{"compound": "orthorhombic BaPbHfZrO6", "space_group": "Pmmm", "method": "MACE-MPA-0 (machine-learned potential)", "energy of formation [eV per atom]": -3.04}
{"compound": "HfZrS4", "space_group": "P-3m1", "system": "+3% biaxial strain in the (0001) plane", "method": "r2SCAN+rVV10", "computed smallest direct gap [eV]": 1.609}
{"compound": "Sn3GeSSe7", "system": "2D sheet", "method": "SCAN", "computed band gap [eV]": 0.72}
{"compound": "monoclinic Ti2TaVC4", "space_group": "C2/m", "system": "-4.5% biaxial strain parallel to (001), zero out-of-plane strain", "method": "DFT-PBEsol", "remark": "doubtful", "energy relative to the unstrained cell [meV/atom]": 109.0}
{"compound": "rhombohedral BiSb3Pb4O14", "space_group": "R-3m", "system": "lattice fixed to that of BiSb3Sn4O14", "method": "HSE06@PBE", "computed band gap [eV]": 2.22}
{"compound": "cubic Ni2ZnPb", "space_group": "Fm-3m", "method": "DFT-PBEsol", "lowest optical phonon at the zone centre (negative if imaginary) [cm⁻¹]": 114.0}
{"compound": "trigonal Sn3SSe5", "space_group": "P3m1", "system": "lattice fixed to that of Pt3SSe5", "lab value": "unstrained Sn3SSe5 (alloy, P-3m1): optical gap 1.41 eV (300 K, piezoreflectance)", "method": "rev-vdW-DF2", "computed band gap [eV]": 0.00}
{"compound": "B2 AuCd", "space_group": "Pm-3m", "system": "-0.5% biaxial strain in the (110) plane", "method": "WC", "density of states within about 0.2 eV of the Fermi level [states/eV per atom]": 0.247, "mean Fermi velocity [10⁵ m/s]": 15.07}
{"compound": "MgSnO2", "space_group": "P3m1", "method": "DFT-PBEsol", "volume [Å³ per atom]": 15.0}
{"compound": "Nb2CAs MAX phase", "space_group": "P63/mmc", "system": "+0.75% biaxial strain in the (0001) plane", "method": "LDA (VWN)", "density of states within about 0.2 eV of the Fermi level [states/eV per atom]": 0.342}
{"compound": "Sc2PCl2Br", "space_group": "P2/m", "method": "PET-OMat-S+D3(BJ) (machine-learned potential)", "remark": "without LO-TO splitting", "top optical phonon [cm⁻¹]": 430}
{"compound": "ZrVS4", "space_group": "P-3m1", "system": "-0.5% biaxial strain in the (0001) plane", "method": "PBE+D3(BJ)", "volume [Å³ per atom]": 18.9}
{"compound": "cubic Os3Si", "space_group": "Fm-3m", "system": "lattice fixed to that of Mo3Si", "method": "DFT-PBEsol", "density of states within about 0.2 eV of the Fermi level [states/eV per atom]": 1.460, "mean Fermi velocity [10⁵ m/s]": 2.677}
{"compound": "cubic CuZr", "space_group": "Pm-3m", "system": "+3% equibiaxial strain in (111)", "method": "PET-OMat-S (machine-learned potential)", "remark": "without LO-TO splitting", "top optical phonon [cm⁻¹]": 171}
{"compound": "trigonal CaZrMoO6", "space_group": "P312", "method": "MACE-MPA-0 (machine-learned potential)", "bulk modulus [GPa]": 86}
{"compound": "hexagonal MoSeTe", "space_group": "P63mc", "system": "+1% biaxial strain parallel to (0001), zero out-of-plane strain", "method": "PET-OMat-S+D3(BJ) (machine-learned potential)", "energy relative to the unstrained cell [meV/atom]": 2.652, "mean in-plane stress, positive in tension [GPa]": 1.922}
{"compound": "trigonal InAlN2", "space_group": "P3m1", "method": "PET-OMat-S (machine-learned potential)", "energy of formation [eV per atom]": -0.59}
{"compound": "monoclinic TaNb2P3", "space_group": "Cm", "system": "Cm configuration, 42% heteroatomic pairs", "method": "DFT-PBEsol", "volume [Å³ per atom]": 15.5}
{"compound": "hexagonal BN", "space_group": "P-6m2", "system": "-3% equibiaxial strain in (0001)", "lab value": "unstrained BN (F-43m): volume 5.91 Å³/atom (diffraction)", "method": "GFN1-xTB (tight binding)", "volume [Å³ per atom]": 8.8}
{"compound": "tetragonal Y2AuAgSb4", "space_group": "P-4m2", "method": "PET-OMat-S (machine-learned potential)", "volume [Å³ per atom]": 24.5}
{"compound": "tetragonal Ni6MgAlC2", "space_group": "P4/mmm", "method": "DFT-PBE", "volume [Å³ per atom]": 10.9}
{"compound": "β-Sn3N4", "space_group": "P63/m", "lab value": "Sn3N4 (Fd-3m): band gap 1.6 eV (powder, soft X-ray absorption and emission spectroscopy)", "method": "DFT-PBEsol", "computed band gap [eV]": 0.15}
{"compound": "WMoGe2Si2", "space_group": "P4mm", "method": "PW91", "density of states within about 0.2 eV of the Fermi level [states/eV per atom]": 0.159}
{"compound": "hexagonal CsBa2AsBr2", "space_group": "P-6m2", "system": "-0.75% equibiaxial strain in (0001)", "method": "DFT-HSE06", "computed band gap [eV]": 1.50}